First-principles data

lithium niobite (LiNbO2) by r2SCAN+D3(BJ)-ATM (remark: without LO-TO splitting) => maximum zone-center phonon frequency (no LO-TO splitting) 721 1/cm
Y2SiSe (P4/mmm) by PET-OMat-S (machine-learned potential) (remark: without LO-TO splitting) => maximum zone-center phonon frequency (no LO-TO splitting) 263 1/cm
NbCoSi (F-43m), +1.5% uniaxial strain along [111] by DFT (r2SCAN) (remark: without LO-TO splitting) => maximum zone-center phonon frequency (no LO-TO splitting) 335 1/cm
MnFe2 (Cmcm), +2.4% biaxial strain in the (100) plane, other dimensions held by MEAM (force field) (remark: without LO-TO splitting) => maximum zone-center phonon frequency (no LO-TO splitting) 217 1/cm
InBSb2 (P-4m2) by DFT (r2SCAN) (remark: without LO-TO splitting) => maximum zone-center phonon frequency (no LO-TO splitting) 503 1/cm
Ti2Ru4AgAl3 (P4mm) by PET-OMat-S (machine-learned potential) (remark: without LO-TO splitting) => maximum zone-center phonon frequency (no LO-TO splitting) 371 1/cm
cubic perovskite BaRuO3 (Pm-3m) by DFT (PBEsol) (remark: doubtful; without LO-TO splitting) => maximum zone-center phonon frequency (no LO-TO splitting) 528 1/cm; vs experimental value: BaRuO3 (9-layer polytype, R-3m): highest zone-centre phonon 625 cm⁻¹ (single crystal, 300 K, Raman scattering)
ordered ZnGa1.5Al0.5O4 (R-3m), +3% biaxial strain in the (0001) plane by DFT (PBEsol) (remark: without LO-TO splitting) => maximum zone-center phonon frequency (no LO-TO splitting) 662 1/cm